NbRuSb in F-43m, cubic, fixed NbFeSb cell | B3LYP | calculated smallest valence-to-conduction band gap at the same k-point 2.580 eV
body-centered cubic molybdenum, (001) biaxial strain, ε = +1.6% | LDA | density of states within about 0.2 eV of the Fermi energy 0.641 states/eV per atom | Fermi velocity averaged over the Fermi surface 7.772 10⁵ m/s | direction-averaged Drude plasma frequency 8.634 eV | intraband plasma frequency ωp (E ∥ ab) 8.579 eV | intraband plasma frequency ωp (E ∥ c) 8.742 eV | ρ0λ averaged over transport directions 5.984 10⁻¹⁶ Ω m² [lab value: Mo (Im-3m): product of resistivity and mean free path 7.7 10⁻¹⁶ Ω m² (film, 295 K, by Fuchs' model, Fuchs-Sondheimer fit of resistivity against thickness); unstrained Mo (Im-3m): plasma energy 7.46 eV (Drude fit by eye to infrared optical constants), plasma energy 5.78 eV (from infrared Drude fit, optical), plasma energy 7.2 eV (295 K, Drude fit)]